CuC$_3$NH$_4$I (P-1) by r2SCAN+D3(BJ) => cell volume per atom 12 Å³ per atom [lab value: volume = 13.11 Å³/atom (293 K, diffraction)]
AgCu$_2$Cl$_4$ (P-42m), substitutional Zn on the Cu site, 1 of 8 replaced by HSE06 (remark: doubtful: the cells may be in different spin or electronic states, so their differences needn't come from the stated change) => DOS within ~0.4 eV of E$_F$ 0.133 states/eV per atom, spin polarization near E$_F$ -74.73 %, largest local magnetic moment (spin contribution) 0.584 μ_B
zinc-blende CdTe by GLLB-SC => average electron effective mass 0.08 m0 [lab value: electron mass = 0.11 m_e (density-of-states)]
SrPSe$_3$ (P2$_1$/c), substitutional S on the Se site (site 2 of 3), 1 of 24 replaced by HSE06 => length of lattice vector a 7.063 Å, unit cell dimension b 7.890 Å, unit-cell edge length c 11.95 Å, d$_{avg}$ (doped site to nearest atom) 2.026 Å, relative change in volume per atom -0.374 %
Ti$_2$SbS (R3m), neutral Sb vacancy, supercell size: 52 atoms, reference: pure elements by PBEsol (remark: doubtful) => formation energy E$_f$ 2.1 eV
rhombohedral Y$_2$Fe$_{17}$ by N12 => DOS within ~0.4 eV of E$_F$ 1.137 states/eV per atom, spin polarization near E$_F$ -23.32 %, largest local magnetic moment (spin contribution) 2.550 μ_B [lab value: ordered moment = 2.23 μB (for Fe, 10 K, neutron powder diffraction)]
SrNi$_4$O$_8$ (R-3m), substitutional Al on the O site (site 2 of 2), 1 of 16 replaced by HISS => theoretical maximum bandgap in the neighbourhood of the Fermi energy 2.189 eV, theoretical energy of the lowest unoccupied state relative to the highest occupied state 2.189 eV, total spin magnetic moment of the cell 9 μ_B, largest local magnetic moment (spin contribution) 1.765 μ_B
BaZn$_2$Bi$_2$(10-11) slab (P-3m1), 7.2 Å thick film by HSE06 (remark: doubtful: it includes the strain energy of another functional's geometry) => surface energy 0.2 J/m^2
HfZr4Se7Te3 (P3m1), neutral Hf-on-Zr antisite (site 2 of 4), 45-atom cell, from the pure elements by rVV10 => formation energy E$_f$ 0.2 eV
MnWO4 (Cmcm), neutral vacant W site (Va_W), periodic cell with 36 atoms by HSE06 (remark: not the ground state; doubtful) => average displacement of first-nearest-neighbor atoms away from the defect site 0.365 Å, largest atomic shift in the host crystal 1.236 Å
LaRuNAs(100) slab (P4/nmm), 8.1 Å thick film by BLYP => work function φ 2.5 eV
KThCuS3 (Cmcm), neutral Cu-on-S antisite (5-fold site), 36-atom cell by r2SCAN => total spin magnetic moment of the cell 1 μ_B, largest local magnetic moment (spin contribution) 0.105 μ_B
Sc$_3$Ti$_2$N$_4$ (C2/m) by HSE06 => theoretical bandgap energy 0.0 eV
Pt$_3$Al (I4/mcm), substitutional Sb on the Al site, 1 of 8 replaced by r2SCAN+rVV10 (remark: doubtful) => substitution energy 2.0 eV
BaGaSnH(11-20) slab (P3m1), 4.5 Å thick film by HISS+SOC => theoretical minimum direct energy gap 1.141 eV
Bi$_5$SbS$_2$Te$_7$ (Cm), 2D slab, 1-layer by rVV10 => cleavage energy 0.4 J/m^2
MnNi$_3$Se$_4$ (P-43m), substitutional S on the Se site, 1 of 16 replaced by optB86b-vdW (remark: doubtful: it includes the strain energy of another functional's geometry) => substitution energy -0.6 eV
SnSb$_3$ (R-3m) by r2SCAN => theoretical bandgap energy 0.0 eV
Ti3TaNb, (110) film, about 10 Å thick (on the ordered crystal's own axes) by optB86b-vdW => work function φ 3.8 eV
Y$_2$Te$_3$(010) slab (Fddd), 12.1 Å thick film by HSE06 => mean nearest-neighbor separation 3.012 Å, film thickness measured between the outermost atomic centers 10.13 Å, shortest interatomic distance 2.965 Å
HgPb$_2$Br$_4$(110) slab (C2/m), 8.4 Å thick film by HSE06 => valence band maximum below the vacuum level 6.4 eV
Ba$_2$PdZn$_4$Ge$_3$ (C222), substitutional In on the Zn site (site 1 of 3), 1 of 12 replaced by HSE06 (remark: doubtful: it includes the strain energy of another functional's geometry) => substitution energy 0.1 eV
Ba4Sc2TaSnO12 (I4/mmm) by PBEsol => cell volume per atom 14 Å³ per atom
Hf$_{12}$Ga$_3$SiC$_8$ (P-62m), widely separated impurity pair by OFR2 => DOS within ~0.4 eV of E$_F$ 0.225 states/eV per atom